- Ti2TaNbCu8 (C2/m), -2% equibiaxial strain in (010): PBEsol (remark: without LO-TO splitting) maximum zone-center phonon frequency (no LO-TO splitting) 309 1/cm
- SrMgCu2Si2 (P-3m1): r²SCAN (remark: without LO-TO splitting) maximum zone-center phonon frequency (no LO-TO splitting) 306 1/cm
- Ca4SeTe3 (Cmmm), uniaxial [010] strain of -3%: r²SCAN (remark: without LO-TO splitting) maximum zone-center phonon frequency (no LO-TO splitting) 251 1/cm
- MgPt5P (P4/mmm): PBEsol (remark: without LO-TO splitting) maximum zone-center phonon frequency (no LO-TO splitting) 347 1/cm
- NbMo2Si6 (C222): SevenNet-0 (machine-learned potential) (remark: without LO-TO splitting) maximum zone-center phonon frequency (no LO-TO splitting) 373 1/cm
- BaSr3O4 (Pm-3m), -2% equibiaxial strain in (001): HSE06 (remark: without LO-TO splitting) maximum zone-center phonon frequency (no LO-TO splitting) 326 1/cm
- Al4PAs3 (P-4m2): r²SCAN (remark: without LO-TO splitting) maximum zone-center phonon frequency (no LO-TO splitting) 438 1/cm
- cubic mercuric telluride (F-43m), uniaxial [111] strain of +1%: r²SCAN (remark: without LO-TO splitting) maximum zone-center phonon frequency (no LO-TO splitting) 100 1/cm; vs experimental value: HgTe (zinc blende, F-43m): highest zone-centre phonon = 116 cm⁻¹ (film, 1.5 K, resonant Raman scattering)
- ilmenite-type zinc metasilicate, uniaxial [1-100] strain of -1.5%: PBEsol (remark: without LO-TO splitting) maximum zone-center phonon frequency (no LO-TO splitting) 780 1/cm
- Pb2Be4S3Se3 (P3m1): PBEsol (remark: without LO-TO splitting) maximum zone-center phonon frequency (no LO-TO splitting) 537 1/cm
- BaMnAs (P4/nmm), keeping the BaMnP lattice: SevenNet-0 (machine-learned potential) (remark: without LO-TO splitting) maximum zone-center phonon frequency (no LO-TO splitting) 266 1/cm
- Hf2SnPtTe8 (P3m1): rVV10 (remark: without LO-TO splitting) maximum zone-center phonon frequency (no LO-TO splitting) 170 1/cm
- CaPdAu4 (F-43m): HISS (remark: without LO-TO splitting) maximum zone-center phonon frequency (no LO-TO splitting) 224 1/cm
- Ta3In (P4/mmm), +2.4% biaxial strain in the (100) plane, other dimensions held: PBEsol (remark: without LO-TO splitting) maximum zone-center phonon frequency (no LO-TO splitting) 172 1/cm
- Si4C3Ge (I-42m), uniaxial [110] strain of -0.5%: PBEsol (remark: without LO-TO splitting) maximum zone-center phonon frequency (no LO-TO splitting) 738 1/cm
- TaNiCo4 (F-43m): PBEsol (remark: without LO-TO splitting) maximum zone-center phonon frequency (no LO-TO splitting) 426 1/cm